First-principles data

FeTeS (space group P2₁3)
functional: r2SCAN
volume: 16.7 Å³/atom

CoPS (space group Pmn2₁)
functional: r2SCAN
density: 5.02 g/cm³
energy above competing phases: -90 meV/atom
cohesive energy: 4.30 eV/atom
observed: CoPS (pyrite-type derivative, tetragonal): density = 5.08 g/cm³ (298 K, X-ray density)

CaThTcH6 (space group F-43m)
functional: PBEsol, harmonic
lowest optical phonon at Γ (negative if imaginary) by PBEsol: 142 cm⁻¹
highest phonon at Γ without the LO shift by PBEsol: 1611 cm⁻¹
lowest phonon among the waves that double the cell (negative if imaginary) by PBEsol: 5 cm⁻¹
most imaginary phonon (negative, or 0 if there is none) by PBEsol: 0 cm⁻¹
top of the phonon spectrum by PBEsol: 1611 cm⁻¹
mean phonon frequency by PBEsol: 692 cm⁻¹

ordered Na₀.₅Li₀.₅SiC₂ (space group P3m1)
functional: r2SCAN
density: 1.68 g/cm³
energy above competing phases: 478 meV/atom
cohesive energy: 5.00 eV/atom

Cs₂Cu₃Se₃ (space group Cm)
functional: r2SCAN+rVV10, for the best-conducting or the mean polarisation
energy of the lowest plasmon for the best-conducting or the mean polarisation: 1.45 eV

Ti3N2H (space group R3m)
functional: PBEsol
magnetic moment: 0.00 μB/atom

KMgSb (space group P4/nmm)
functional: a calculation of effective masses (r2SCAN on HSE06's structure, without spin-orbit coupling)
remark: or more
hole mass in the heaviest direction: 50 mₑ

Tl₃SCl (space group C2/m)
functional: phonons at Γ and the response to a field (r2SCAN+rVV10)
static permittivity, as AMSET was given it: 24.3
polar phonon's effective energy: 20 meV

Li₂Pd₃H₃ (space group I4/mmm)
functional: linear response in r2SCAN
electron-phonon coupling λ: 0.50

CaV₂O₆ (space group I4/mmm)
functional: r2SCAN
electronic permittivity: 4.93
lowest optical vibration: 64 cm⁻¹
highest vibration at Γ, with the longitudinal shift: 1148 cm⁻¹
largest principal refractive index: 2.39
largest principal Born charge of V: 6.77 e

TiSCl (space group Pmmn)
functional: HSE06+D3
largest atomic moment: 0.75 μB
magnetisation: 0.00 T

Zr6PtCd (space group Pm-3)
functional: r2SCAN
formation energy: -0.33 eV/atom

Fe₃InN (space group Pm3̄m)
functional: r2SCAN
magnetic moment: 0.00 μB/atom

KNaTeO₃ (space group R3)
functional: r2SCAN+rVV10
formation energy: -1.61 eV/atom

hexagonal SrNiO3 (space group P63/mmc)
functional: r2SCAN, of the electrons alone, at long wavelengths
refractive index: 2.390
birefringence: 0.707

SrPdPtH₃ (space group I4mm)
functional: r2SCAN
energy above competing phases: 138 meV/atom
states at Fermi level: 0.18 per eV per atom

marcasite-type RuSb₂
functional: HSE06
computed band gap: 0.49 eV
observed: band gap = 0.3 eV (powder, 300 K, thermal activation of conductivity)

ScGaF6 (space group P312), temperature: 300
functional: Boltzmann equation in PET-MAD (on a structure that the potential relaxed and DFT didn't)
mean lattice thermal conductivity at 300 K by the Boltzmann equation in a learned potential: 7.30 W/(m K)
lattice thermal conductivity in its best direction at 300 K by the Boltzmann equation in a learned potential: 10.60 W/(m K)
lattice thermal conductivity in its worst direction at 300 K by the Boltzmann equation in a learned potential: 5.70 W/(m K)
ratio of the best direction's lattice thermal conductivity to the worst's at 300 K by the Boltzmann equation in a learned potential: 1.87
mean lattice thermal conductivity with one isotope of each element at 300 K by the Boltzmann equation in a learned potential: 7.30 W/(m K)
mean width of the phonons, as a share of their frequency, at 300 K by the Boltzmann equation in a learned potential: 2.1 %

SrIn₂C₄ (space group P6/mmm)
functional: r2SCAN+rVV10
density: 4.73 g/cm³
energy above competing phases: 97 meV/atom
cohesive energy: 5.61 eV/atom
states at Fermi level: 0.23 per eV per atom

LaAlBr (space group P3̄m1)
functional: anisotropic Eliashberg theory in PBEsol
superconducting temperature by anisotropic Eliashberg theory: 0.0 K

Be2AlF7 (space group P63/m)
functional: HSE06
computed least direct gap: 10.53 eV

Zr₂NbAu (space group P4₂/mmc)
functional: r2SCAN
formation energy: -0.29 eV/atom

PKU-5 (Al4B6O15)
functional: r2SCAN
computed band gap: 6.59 eV

SrGaSi (space group P-6m2)
functional: r2SCAN, from the optical spectrum
plasma energy of the free electrons: 4.11 eV